- Mn₃Fe₃Co₂ (Pmm2), periodic 1/1 multilayer: LDA (remark: doubtful: the average over energy may be far from the value at the Fermi level itself, and can even change the other way) electronic density of states near the Fermi level (within about 0.4 eV) 1.154 states/eV per atom
- ordered In₂Se₀.₅S₀.₅ (R-3m), periodic 2/2 multilayer: PET-MAD-S 1.6 (machine-learned potential) volume per atom 26.9 Å^3/atom
- ordered Ga₀.₅Al₀.₅Se₀.₅S₀.₅, ultrathin sheet, bilayer, one layer rotated by 180°, Se directly above S: HSE06+D3 calculated bandgap 2.32 eV
- ordered Ta₁.₅Nb₁.₅Zn (R-3), periodic 2/2 multilayer: r²SCAN mass per unit volume 11.59 g/cm^3, average nearest-neighbour interatomic distance 2.611 Å, a-axis length 7.271 Å, c-axis length 17.88 Å, mean separation ⟨d⟩ between tantalum and its 14 closest neighbors 2.992 Å, mean separation ⟨d⟩ between niobium and its 14 closest neighbors 2.992 Å
- RuN2 (Pnnm): HSEsol electronic density of states near the Fermi level (within about 0.4 eV) 0.242 states/eV per atom
- SnSeS (P-3m1), 2 + 2 superlattice: r2SCAN+D3(BJ) calculated bandgap 0.91 eV [lab value: SnSeS (alloy, P-3m1): band gap = 1.59 eV (nanostructure, diffuse reflectance)]
- Pb₃SnSe₂S₂ (Pmm2), periodic 1/1 multilayer: r²SCAN (remark: doubtful) hole effective mass mh* harmonically averaged over directions 0.152 m_0
- MoPtPd (Imm2): MS-B86bl calculated bandgap 0.00 eV
- Ba₂CPNI₂ (Cm): DD-RSH-CAM calculated bandgap 4.41 eV
- ordered RuPSe₀.₅S₀.₅ (P-1), periodic 4/4 multilayer: mTASK electron band mass 1.14 m_0
- TaVMo₂Mn₂Ge₂ (P-4m2), periodic 2/2 multilayer: r²SCAN (remark: doubtful: it includes the strain energy of another functional's geometry) ΔHf -0.05 eV atom⁻¹
- NbMoS₄ (R3m), periodic 2/2 multilayer: r2SCAN+D3(BJ) electronic density of states near the Fermi level (within about 0.4 eV) 0.357 states/eV per atom